GGA-PBEsol run on Y6GaAs2, (10-10) surface slab, thickness: approx. 14 Å, indexing: ordered cell, substitution: Lu for outermost Y finished: calculated band-gap energy = 0.0 eV
optB88-vdW run on La2CrO6 in No. 15 finished: calculated band-gap energy = 2.4 eV [experiment: band gap 2.39 eV (powder, diffuse reflectance absorption edge)]
GGA-PBEsol run on Zr4Nb4Bi3Sb in No. 38 finished: calculated band-gap energy = 0.0 eV
r2SCAN50 run on PbHf3O7 in P21/m finished: calculated band-gap energy = 7.0 eV
HSE run on PtSeO4 in No. 63 finished: calculated band-gap energy = 1.6 eV
HSE run on Ti6C2N in No. 136, (001) surface, 9.2 Å thick layer finished: calculated band-gap energy = 0.0 eV
WC run on SrLa2Cu6, (10-10) surface slab, thickness ≈ 13 Å, indexed as {11-20} in the underlying hexagonal cell, Ag substituted for the outermost Cu finished: calculated band-gap energy = 0.0 eV
mBEEF run on BaMgS2 in No. 59, (010) surface, 12.5 Å thick layer finished: calculated band-gap energy = 2.7 eV
HSE run on MgGa12 in No. 204, (001) surface, 11.6 Å thick layer finished: calculated band-gap energy = 0.0 eV
HSE run on BaCaBiBr in R-3m, (10-11) surface, 9.0 Å film finished: calculated band-gap energy = 2.1 eV
HSE run on CsNa2CuO2 in No. 69 finished: calculated band-gap energy = 3.5 eV
GGA-PBEsol run on Pt6Ni2Al, (001) surface slab, thickness: approx. 8 Å, indexing: ordered cell, substitution: Ir for outermost Pt finished: calculated band-gap energy = 0.0 eV
HSE run on Zr4N, (110) surface slab, ~11 Å thick finished: calculated band-gap energy = 0.0 eV
optB88-vdW run on CuGaAl in P4/nmm, (100) surface, 16.3 Å film finished: calculated band-gap energy = 0.0 eV
HSE run on WMoSeTe3 in No. 31, atomically thin sheet, N = 2 layers finished: calculated band-gap energy = 1.3 eV
HSE run on Mo3Ti2S5Se5 in No. 8 finished: calculated band-gap energy = 0.0 eV
PBE0 run on Cs2As2P in No. 69 finished: calculated band-gap energy = 1.8 eV
vdW-DF3-opt1 run on V5RhPt4 in P4/mmm, (110) surface, 7.6 Å film finished: calculated band-gap energy = 0.0 eV
HSE run on Al3PAs2 in No. 36, (100) surface, 11.9 Å thick layer finished: calculated band-gap energy = 2.4 eV
MS-B86bl run on Ti5In4Ga in P4/mmm finished: calculated band-gap energy = 0.0 eV
HSE run on V4SbSe8 in No. 216 finished: calculated band-gap energy = 0.0 eV
HSE12 run on MnNi2Al3 in No. 123, (110) surface, 4.0 Å thick layer finished: calculated band-gap energy = 0.0 eV
SOGGA run on MoCr, (010) surface slab, thickness ≈ 11 Å, indexed as {110} in the underlying cubic cell, Ti substituted for the outermost Cr finished: calculated band-gap energy = 0.0 eV
HSEsol run on Cu2Zn3 in No. 43 finished: calculated band-gap energy = 0.0 eV
PBEsol+DMFT run on MnAu4Ag in No. 123 (remark: not the ground state) finished: calculated band-gap energy = 0.0 eV
PBEsol+DMFT run on BaTiBi3 in No. 194, (10-10) surface, 6.5 Å thick layer finished: calculated band-gap energy = 0.0 eV
HSE run on rubidium hexafluorobismuthate in No. 148 finished: calculated band-gap energy = 5.3 eV
optB88-vdW run on NbMo6 in No. 148 finished: calculated band-gap energy = 0.0 eV
GGA-PBEsol run on Sn3Ge3Si2C4 in No. 1 finished: calculated band-gap energy = 0.0 eV
HSE run on LaPdGeP in P4/nmm, (100) surface, 12.5 Å film finished: calculated band-gap energy = 0.0 eV
HSE12 run on IrSb2 in No. 14, (010) surface, 13.1 Å thick layer finished: calculated band-gap energy = 0.4 eV [experiment: bulk IrSb2 (P21/c): band gap 0.98 eV (polycrystal, from high-temperature transport measurements)]
HSE run on B19 MoRh in No. 51, (100) surface, 6.6 Å thick layer finished: calculated band-gap energy = 0.0 eV [experiment: bulk MoRh (phase not stated): band gap 0 eV (a metal, no gap)]